{"compound": "Ag₃PS₄", "space_group": "Pmn2₁", "measured": "optical gap 2.43 eV (at room temperature, by diffuse reflectance)", "method": "hybrid DFT (HSE06)", "calculated width of the largest electronic gap close to EF [eV]": 2.288, "calculated energy separation between the highest filled and lowest empty states [eV]": 2.288}
{"compound": "CdHg₂Zn₂S₅", "space_group": "R3m", "system": "(11-20) slab, t_film = 8.0 Å", "method": "DFT (r2SCAN)", "E_surf [J m-2]": 0.30}
{"compound": "Ca₅Ge₃", "space_group": "I4/mcm", "system": "Al_Ge center (9-fold site), substituted fraction x = 1/12", "method": "DFT (r2SCAN)", "lattice parameter a [Å]": 7.719, "lattice parameter c [Å]": 14.83, "mean distance between the dopant and the closest atom [Å]": 2.469, "lattice volume change on a per-atom basis [%]": 0.867}
{"compound": "Sr₂HfPbO₆", "space_group": "P2₁/c", "system": "(010) slab, t_film = 8.8 Å", "method": "DFT (r2SCAN)", "conduction band minimum below the vacuum level [eV]": 4.37}
{"compound": "Pb₄Cd₃SnSe₈", "space_group": "Pm", "system": "V_Cd⁰ center (site 3 of 3), 32-atom supercell, elemental reference states", "method": "MACE-MPA-0 (machine-learned potential)", "E_f [eV]": 1.00}
{"compound": "TiSn₃S₇Se", "space_group": "R3m", "system": "Bi_Sn center, substituted fraction x = 1/6", "method": "MVS", "remark": "doubtful", "total magnetization of the cell [μB]": 0.117, "largest single-site spin moment (m_max) [μB]": 0.012}
{"compound": "LiScI4", "space_group": "C2/m", "system": "sheet, 4 layers", "method": "HSE06+D3", "remark": "doubtful", "hole conductivity effective mass (directional harmonic mean) [m0]": 0.811}
{"compound": "LaSF", "space_group": "P-6m2", "system": "(11-20) slab, t_film = 12.3 Å", "method": "hybrid DFT (HSE06)", "E_surf [J m-2]": 0.85}
{"compound": "Hf6InN", "space_group": "R-3", "system": "(11-20) surface, 12.6 Å film", "method": "DFT (r2SCAN)", "E_surf [J m-2]": 2.10}
{"compound": "Rb₂KTcO₄", "space_group": "I-4", "system": "(100) slab, t_film = 6.3 Å", "method": "SCAN+rVV10", "conduction band minimum below the vacuum level [eV]": 1.90}
{"compound": "Ru", "space_group": "R-3m", "system": "(0001) slab, t_film = 10.7 Å", "method": "DFT (r2SCAN)", "DOS within ~0.2 eV of EF [states/eV per atom]": 1.039}
{"compound": "Mg₅Rh₄In", "space_group": "P4/mmm", "system": "(110) slab, t_film = 6.6 Å", "method": "DFT-PBEsol", "vacuum work function [eV]": 4.31}
{"compound": "Hf₄MoPd", "space_group": "P4/mmm", "system": "(110) slab, t_film = 11.7 Å", "method": "optB88-vdW", "DOS within ~0.2 eV of EF [states/eV per atom]": 1.197}
{"compound": "Pb₄SSe₂Te", "space_group": "P2/m", "system": "I_Te center, substituted fraction x = 1/4", "method": "BEEF-vdW", "calculated width of the largest electronic gap close to EF [eV]": 0.432, "calculated energy separation between the highest filled and lowest empty states [eV]": 0.000}
{"compound": "Ba₃CaFe₂O₉", "space_group": "P-3m1", "system": "Ca_Fe⁰ center, 30-atom supercell, elemental reference states", "method": "DFT (r2SCAN)", "E_f [eV]": 1.87}
{"compound": "La2Zr2GeO9", "space_group": "C2/m", "system": "P substituting for O (site 3 of 7), 1 in 18", "method": "optB86b-vdW", "total magnetization of the cell [μB]": 1, "largest single-site spin moment (m_max) [μB]": 0.330}